DFT results

Q: What does PBE give for CsCl-type RuAl (-1.2% biaxial strain in the (001) plane) (remark: without LO-TO splitting)?
A: The highest zone-center phonon is 322 cm⁻¹.

Q: What does MACE-MPA-0 (machine-learned potential) give for Nb2RuAg in P4/mmm (remark: without LO-TO splitting)?
A: The highest zone-center phonon is 159 cm⁻¹.

Q: What does SevenNet-0 (machine-learned potential) give for LaCoMnSi2 in #119 (remark: without LO-TO splitting)?
A: The highest zone-center phonon is 368 cm⁻¹.

Task: estimate the PBEsol result for rutile SnO2 in #136 (-1.2% biaxial strain in the (110) plane) (remark: without LO-TO splitting).
Answer: highest zone-center phonon 759 cm⁻¹
In experiments on unstrained SnO2 (rutile, P42/mnm), the highest zone-centre phonon is 777 cm⁻¹ (single crystal, B2g mode).

Q: What does PET-MAD-S 1.6 (machine-learned potential) give for ScF3 in #221 (remark: without LO-TO splitting)?
A: The highest zone-center phonon is 462 cm⁻¹.
As measured, it has a highest zone-centre phonon of 520 cm⁻¹ (powder, infrared absorption band).

Task: estimate the r2SCAN result for zinc-blende GaAs (+4.5% shear strain between [110] and [001]) (remark: without LO-TO splitting).
Answer: highest zone-center phonon 271 cm⁻¹
Experimentally, unstrained GaAs (F-43m) has a highest zone-centre phonon of 267.5 cm⁻¹ (zone-centre TO phonon).

Q: What does optB86b-vdW give for β-brass (CuZn) in Pm-3m (remark: without LO-TO splitting)?
A: The highest zone-center phonon is 199 cm⁻¹.

Task: estimate the PET-OMAD-S+D3(BJ) (machine-learned potential) result for ZrSnS4 in #10 (+1% uniaxial strain along [001]) (remark: without LO-TO splitting).
Answer: highest zone-center phonon 336 cm⁻¹

Q: What does rVV10 give for SnPtS2Se2 in #12 (remark: without LO-TO splitting)?
A: The highest zone-center phonon is 297 cm⁻¹.

Q: What does PBE+D3(BJ) give for PtAs2 in #139 (remark: without LO-TO splitting)?
A: The highest zone-center phonon is 172 cm⁻¹.

Task: estimate the PBEsol result for Zr2Ta5C7 in #12 (remark: without LO-TO splitting).
Answer: highest zone-center phonon 668 cm⁻¹

Q: What does PET-OMAD-S (machine-learned potential) give for ZrTiSn2S8 in #12 (remark: without LO-TO splitting)?
A: The highest zone-center phonon is 336 cm⁻¹.

Q: What does PET-OMat-S (machine-learned potential) give for dhcp Pd (+1% biaxial strain in the (0001) plane) (remark: without LO-TO splitting)?
A: The highest zone-center phonon is 209 cm⁻¹.

Q: What does PET-OMat-S+D3(BJ) (machine-learned potential) give for ZnGeN2 in P3m1 (+0.75% biaxial strain in the (0001) plane) (remark: without LO-TO splitting)?
A: The highest zone-center phonon is 746 cm⁻¹.
Measurements on unstrained ZnGeN2 (Pna21) find a highest zone-centre phonon of 785.9 cm⁻¹ (single crystal, polarized micro-Raman).

Q: What does PBE give for WMoCSi in #156 (remark: without LO-TO splitting)?
A: The highest zone-center phonon is 596 cm⁻¹.

Q: What does PET-OMat-S (machine-learned potential) give for Ba2PbP2 in #36 (remark: without LO-TO splitting)?
A: The highest zone-center phonon is 249 cm⁻¹.

Q: What does GFN1-xTB (tight binding) give for W7Cr in #12 (remark: without LO-TO splitting)?
A: The highest zone-center phonon is 256 cm⁻¹.

Task: estimate the r2SCAN result for YSc2N3 in Cmcm (remark: without LO-TO splitting).
Answer: highest zone-center phonon 595 cm⁻¹

Q: What does LDA give for hcp Cd in #194 (at 6 GPa) (remark: without LO-TO splitting)?
A: The highest zone-center phonon is 140 cm⁻¹.

Q: What does rev-vdW-DF2 give for WSnS4 in P-6m2 (remark: without LO-TO splitting)?
A: The highest zone-center phonon is 397 cm⁻¹.

Q: What does SevenNet-0 (machine-learned potential) give for Zn6PAs3 in R-3m (remark: without LO-TO splitting)?
A: The highest zone-center phonon is 260 cm⁻¹.

Task: estimate the PBE result for hexagonal Li3P in #194 (-0.5% biaxial strain in the (11-20) plane) (remark: without LO-TO splitting).
Answer: highest zone-center phonon 490 cm⁻¹

Task: estimate the rigid-ion Morse (force field) result for cubic SrTiO3 in Pm-3m (+3% uniaxial strain along [001], other dimensions held) (remark: without LO-TO splitting).
Answer: highest zone-center phonon 669 cm⁻¹
Experiment gives unstrained SrTiO3 (cubic perovskite, Pm-3m) a highest zone-centre phonon of 546 cm⁻¹ (earlier experimental reports).

Q: What does PET-OMat-S (machine-learned potential) give for a sheet of SnSSe (remark: without LO-TO splitting)?
A: The highest zone-center phonon is 323 cm⁻¹.

Q: What does r2SCAN give for TaP in #187 (remark: without LO-TO splitting)?
A: The highest zone-center phonon is 366 cm⁻¹.
Measurements on TaP (non-centrosymmetric body-centred tetragonal (NbAs type), I41md) find a highest zone-centre phonon of 410.9 cm⁻¹ (single crystal, 300 K, polarized micro-Raman).

Task: estimate the LDA result for B3 AlP (remark: without LO-TO splitting).
Answer: highest zone-center phonon 440 cm⁻¹
As measured, it has a zone-centre TO phonon of 54.5 meV (zincblende).

Q: What does MACE-MPA-0 (machine-learned potential) give for Li2TaAsO6 in #146 (remark: without LO-TO splitting)?
A: The highest zone-center phonon is 825 cm⁻¹.

Task: estimate the Stillinger-Weber (force field) result for Cd2TeS in P-4m2 (remark: without LO-TO splitting).
Answer: highest zone-center phonon 362 cm⁻¹

Q: What does PBE give for sphalerite (ZnS) (-1.2% biaxial strain in the (001) plane) (remark: without LO-TO splitting)?
A: The highest zone-center phonon is 271 cm⁻¹.
In the lab, unstrained ZnS (F-43m) shows a highest zone-centre phonon of 277 cm⁻¹ (Raman scattering at room temperature).

Task: estimate the r2SCAN result for zinc-blende ScN (remark: without LO-TO splitting).
Answer: highest zone-center phonon 500 cm⁻¹
Experimentally, ScN (Fm-3m) has a highest zone-centre phonon of 340.7 cm⁻¹ (film, spectroscopic ellipsometry).

Task: estimate the PET-MAD-S 1.6 (machine-learned potential) result for Pb3Si3N8 in #146 (remark: without LO-TO splitting).
Answer: highest zone-center phonon 941 cm⁻¹

Task: estimate the rev-vdW-DF2 result for AlB2-type ZrB2 (remark: without LO-TO splitting).
Answer: highest zone-center phonon 766 cm⁻¹